According to SevenNet-0 (machine-learned potential), the scandium gallium aluminum oxide ScGa2AlO6 [No. 146] has a shear modulus (VRH average) of 82.48 GPa, an E_VRH of 217.1 GPa, a c11 of 339.6 GPa, a c12 of 161.9 GPa, a c13 of 118.8 GPa and a c33 of 300.5 GPa.
At the PET-OMAD-S (machine-learned potential) level, ordered Sn0.125Si0.875 [No. 215] shows a shear modulus (VRH average) of 41.31 GPa, an E_VRH of 105.7 GPa, a c11 of 118.5 GPa, a c12 of 60.11 GPa, a c44 of 52.14 GPa and a Hill-averaged Poisson ratio of 0.279.
At the MACE-MPA-0+D3(BJ) (machine-learned potential) level, cubic PbZrO3 shows a shear modulus (VRH average) of 76.39 GPa, an E_VRH of 198.8 GPa, a c11 of 312.9 GPa, a c12 of 93.36 GPa, a c44 of 59.73 GPa and a Hill-averaged Poisson ratio of 0.301. Experiment gives it a C11 of 212.3 GPa (cubic perovskite, single crystal, paraelectric phase, about 151 K above the antiferroelectric transition, Brillouin light scattering) and a C44 of 62.6 GPa (cubic perovskite, single crystal, paraelectric phase, close to the antiferroelectric transition temperature, Brillouin light scattering).
According to MEAM (force field), Co [No. 225] has a shear modulus (VRH average) of 88.49 GPa, an E_VRH of 230.6 GPa, a c11 of 279.9 GPa, a c12 of 152.3 GPa, a c44 of 110.2 GPa and a Hill-averaged Poisson ratio of 0.303. Measurements on it find a Young's modulus of 199.7 GPa (β (fcc), 298 K), a C11 of 225 GPa (298 K), a C12 of 160 GPa (298 K), a C44 of 92 GPa (298 K) and a Poisson's ratio of 0.337 (β (fcc), 298 K). Measurements on Co (P63/mmc) find a shear modulus of 80 GPa (298 K).